First-principles data

Task: estimate the PBEsol result for NaCl-type strontium sulphide (at 4 GPa).
Answer: VRH Poisson's ratio 0.265, isotropic aggregate V$_P$ 5.543 km s⁻¹, v$_t$ (polycrystal) 3.135 km s⁻¹ and elastic Debye temperature θ$_D$ 355.0 K

Q: What does PBEsol give for rutile stannic oxide (at 6 GPa)?
A: The B$_0$ is 221 GPa.
As measured, SnO2 (cassiterite, P42/mnm) at ambient pressure has a bulk modulus of 218 GPa (isothermal).

Q: What does PBEsol give for hexagonal PtCu (P6$_3$/mmc, No. 194)?
A: The DOS within ~0.2 eV of E$_F$ is 1.262 states/eV per atom, the average band velocity magnitude at E$_F$ is 2.667 10⁵ m/s, the directionally averaged bare plasma frequency is 5.399 eV, the ħω_p,ab is 5.159 eV, the ω$_p$ ∥ c is 5.850 eV and the direction-averaged resistivity scaling figure of merit (ρ$_{0λ}$) is 7.130 10⁻¹⁶ Ω m².

Q: What does MACE-MPA-0 (machine-learned potential) give for cubic Ag$_3$Al (Fm$\bar{3}$m, No. 225)?
A: The volume per atom is 17.1 Å³/atom.

Task: estimate the PBE result for argutite (germanium oxide).
Answer: volume per atom 9.8 Å³/atom
In experiments on GeO2 (P42/mnm), the volume is 9.22 Å³/atom (diffraction).

Task: estimate the revPBE result for gamma-cuprous bromide (F$\bar{4}$3m, No. 216).
Answer: m$_e$* 0.15 m_0
Experimentally, CuBr (F-43m) has an electron mass of 0.28 m_e (from exciton shifts and reduced mass 0.23, exciton band shift ratio).

Q: What does PBE give for cubic Rb$_3$AgBr$_4$ (Pm$\bar{3}$m, No. 221)?
A: The G$_{VRH}$ is 6.81 GPa, the Young's modulus (Voigt–Reuss–Hill average) is 17.67 GPa, the maximum zone-centre phonon frequency ω$_{max}$ of the modelled cell is 110.6 cm⁻¹, the VRH Poisson's ratio is 0.298, the isotropic aggregate V$_P$ is 2.536 km s⁻¹ and the v$_t$ (polycrystal) is 1.359 km s⁻¹.

Q: What does PBEsol give for tetragonal ScInAl$_2$N$_4$ (P4mm, No. 99) (on the lattice of ScGaAl2N4) (remark: doubtful: the gap is so narrow that the bands may be inverted)?
A: The hole conductivity effective mass (directional harmonic mean) is 0.513 m_0.

Q: What does PBEsol give for L12 Ni$_3$Ge (+0.8% uniaxial strain along [111]) (remark: doubtful)?
A: The bulk resistivity at room temperature is 37.4 μΩ-cm.

Q: What does PBEsol give for tetragonal NbSiAs (P4/nmm, No. 129) (+1% biaxial strain in the (001) plane)?
A: The (001) out-of-plane strain is -0.527 %.

Task: estimate the PET-OMAD-S (machine-learned potential) result for monoclinic SrCaCd$_4$P$_4$ (C2/m, No. 12).
Answer: volume per atom 22.4 Å³/atom

Q: What does PET-MAD-S 1.6 (machine-learned potential) give for rock-salt scandium monosulfide (Fm$\bar{3}$m, No. 225) (+2.25% uniaxial strain along [110])?
A: The strain energy is 3.372 meV per atom and the applied uniaxial stress (σ > 0 for tension) is 2.621 GPa.

Q: What does PBEsol give for AlB2-type VB2 (P6/mmm)?
A: The bulk resistivity × MFP, basal plane is 7.514 10⁻¹⁶ Ω m² and the ρλ along the c-axis is 6.225 10⁻¹⁶ Ω m².

Task: estimate the PBE result for KAg3Cl4 (Pm-3m).
Answer: B$_0$ 34 GPa

Q: What does PBEsol give for zinc-blende boron phosphide (at 20 GPa)?
A: The m$_e$* is 0.31 m_0.
In experiments on BP (zincblende, F-43m) at ambient pressure, the electron mass is 0.67 m_e (300 K).

Task: estimate the WC result for hcp Cd (P63/mmc) (at 2 GPa).
Answer: volume per atom 20.1 Å³/atom
When Cd (P63/mmc) at ambient pressure is measured, the volume is 21.59 Å³/atom (diffraction).

Q: What does GW (G0W0@PBE) give for rhombohedral RbO$_3$Cl (R3m, No. 160) (on the lattice of RbO3Br)?
A: The calculated band gap is 8.80 eV.

Q: What does PBEsol give for AuCu3-type YIn$_3$ (Pm$\bar{3}$m, No. 221)?
A: The cell parameter a is 4.565 Å, the calculated density is 7.562 g cm⁻³, the nearest-neighbor distance averaged over all atoms is 3.228 Å, the shortest bond length from Y to its first coordination sphere is 3.228 Å and the longest Y–X distance (X = first-shell neighbor) is 3.228 Å.
As measured, it has a = 4.6 Å (diffraction).

Task: estimate the PBEsol+D3(BJ) result for antifluorite lithium telluride (at 1.5 GPa).
Answer: calculated min. direct gap 3.539 eV

Q: What does GFN1-xTB (tight binding) give for tetragonal Ti$_3$NbCN$_3$ (P4mm, No. 99)?
A: The volume per atom is 8.8 Å³/atom.

Q: What does GFN1-xTB (tight binding) give for zinc-blende aluminium phosphide (+1.2% biaxial strain in the (001) plane)?
A: The volume per atom is 21.8 Å³/atom.

Task: estimate the PBEsol result for aluminum.
Answer: cell parameter a 4.013 Å, calculated density 2.772 g cm⁻³, nearest-neighbor distance averaged over all atoms 2.838 Å, shortest bond length from Al to its first coordination sphere 2.838 Å and longest Al–X distance (X = first-shell neighbor) 2.838 Å
As measured, Al (Fm-3m) has a = 4.05 Å (298 K, 99.996% purity) and a density of 2.7 g/cm³ (cast).

Task: estimate the PET-MAD-S 1.6+D3(BJ) (machine-learned potential) result for rock-salt sodium fluoride (Fm$\bar{3}$m, No. 225) (+1% biaxial strain in the (001) plane).
Answer: volume per atom 12.1 Å³/atom
Measurements on unstrained NaF (Fm-3m) find a volume of 12.44 Å³/atom (303 K, diffraction).

Task: estimate the r²SCAN result for NiRhAl (P3m1).
Answer: volume per atom 12.7 Å³/atom

Q: What does vdW-DF-C09 give for hexagonal LaAuGa (P6$_3$/mmc, No. 194)?
A: The DOS within ~0.2 eV of E$_F$ is 0.726 states/eV per atom.

Task: estimate the PBE result for hexagonal nickel monoaluminide (P$\bar{6}$m2, No. 187).
Answer: volume per atom 12.6 Å³/atom
Experimentally, NiAl (Pm-3m) has a volume of 11.96 Å³/atom (diffraction).

Task: estimate the LDA result for tetragonal Li$_2$AlGaTe$_4$ (I$\bar{4}$, No. 82).
Answer: ΔH$_f$ -0.64 eV/atom

Task: estimate the PBEsol result for B2 CaCd (Pm-3m).
Answer: calculated density 4.722 g cm⁻³, nearest-neighbor distance averaged over all atoms 3.266 Å, cell parameter a 3.771 Å and mean distance between the calcium site and the 8 closest atoms 3.266 Å
Measurements on it find a = 3.83 Å (bcc).

Q: What does PBEsol give for rhombohedral ordered Mg$_{0.5}$Zn$_{0.5}$Se (R$\bar{3}$m, No. 166) (+2.25% shear strain between [11-20] and [0001]) (remark: doubtful: the gap is so narrow that the bands may be inverted)?
A: The hole conductivity effective mass (directional harmonic mean) is 0.533 m_0.

Task: estimate the PET-OMAD-S (machine-learned potential) result for trigonal TiRu$_3$Al$_2$ (P$\bar{3}$m1, No. 164).
Answer: elastic tensor component C$_{44}$ 87.86 GPa, VRH Poisson's ratio 0.300, isotropic aggregate V$_P$ 6.266 km s⁻¹, v$_t$ (polycrystal) 3.348 km s⁻¹ and elastic Debye temperature θ$_D$ 467.9 K

Q: What does r²SCAN give for cubic NbRuSi (F$\bar{4}$3m, No. 216) (on the lattice of VRuSi)?
A: The DOS within ~0.2 eV of E$_F$ is 1.014 states/eV per atom and the average band velocity magnitude at E$_F$ is 3.774 10⁵ m/s.

Q: What does PBE give for antifluorite lithium sulphide (Fm$\bar{3}$m, No. 225) (remark: without LO-TO splitting)?
A: The maximum zone-center phonon frequency (no LO-TO splitting) is 373 cm⁻¹.
Experimentally, it has a highest zone-centre phonon of 373 cm⁻¹ (powder, Raman spectroscopy).